Computed values

r2SCAN predicts that the (11-20) Si2CGe surface (space group P3m1) (t_film = 6.8 Å) has an electron affinity of 4.35 eV.
PBE gives the (110) surface of CaSO4 (space group F-43m) (6.0 Å film) an electron affinity of 2.31 eV.
PBE gives the (100) NbTaO5 surface (space group Pmn2_1) (t_film = 9.6 Å) a surface energy of 0.70 J/m2.
r2SCAN gives an aluminum substitutional on zinc (site 1 of 3) in ordered Hg0.25Zn0.75Te (space group P3m1) (16.7% Al doping) a lattice constant a of 4.459 Å, a lattice constant c of 14.34 Å, a mean distance from the doped site to its 4 nearest neighbours of 2.676 Å and a change in volume per atom of 2.035 %.
PET-MAD-S 1.6 (machine-learned potential) predicts that In3AlGaAsSb4 (space group Cm) has a formation energy of -0.26 eV/atom.
r2SCAN gives a selenium substitutional on bromine in Mg3F2Br4 (space group I4/mmm) (site fraction 1/16) (remark: doubtful: it includes the strain energy of another functional's geometry) a substitution energy of 2.24 eV.
LDA predicts that a 2D slab of boron nitride (space group P-6m2) (1 monolayer) has an ionization potential of 6.09 eV.
r2SCAN predicts that the (111) antifluorite potassium sulfide surface (t_film = 12.7 Å) has a calculated band gap of 2.55 eV.
MACE-MPA-0 (machine-learned potential) gives a neutral hydrogen interstitial defect in ordered Ga0.5Al0.5P (space group P-4m2) (32-atom supercell, elemental reference states) a formation energy of 1.22 eV.
When TaC (Fm-3m) is measured, the volume is 11.04 Å³/atom (diffraction). PBE gives TaC (space group P63mc) a volume of 14.1 Å³/atom.
PBE gives neutral gallium on the phosphorus site in Al2Ga2N2AsP (space group P2) (simulation box of 32 atoms) a density of states within about 0.4 eV of the Fermi level of 0.149 states/eV per atom.
LDA gives a neutral Ir vacancy (site 2 of 2) in a sheet of BiIr2NbS8 (36-atom cell) an ionization potential of 5.81 eV.
MACE-MPA-0 (machine-learned potential) predicts that In2B2As3P (space group Fmm2) (remark: doubtful: it relaxed to a cell whose proportions differ from the given one's by over 8%) has a formation energy of 0.10 eV/atom.
PBE gives the (11-20) ordered Ta0.5Nb0.5C surface (space group P-6m2) (t_film = 9.2 Å) a mean distance to the nearest neighbour of 2.166 Å, a distance between the film's outermost nuclei of 7.521 Å and a shortest distance between two atoms of 2.030 Å.
PBE predicts that NbTiN2 (space group P3m1) has a lowest optical phonon at the zone centre (negative if imaginary) of 136.5 cm⁻¹.
In experiments on undoped Al2O3 (θ, C2/m), the band gap is 7.4 eV. HSE06@PBE predicts that a neutral oxygen vacancy (site 2 of 3) in θ-alumina (simulation box of 30 atoms) has a calculated widest gap near the Fermi level of 4.622 eV and a calculated gap between filled and empty levels of 4.622 eV.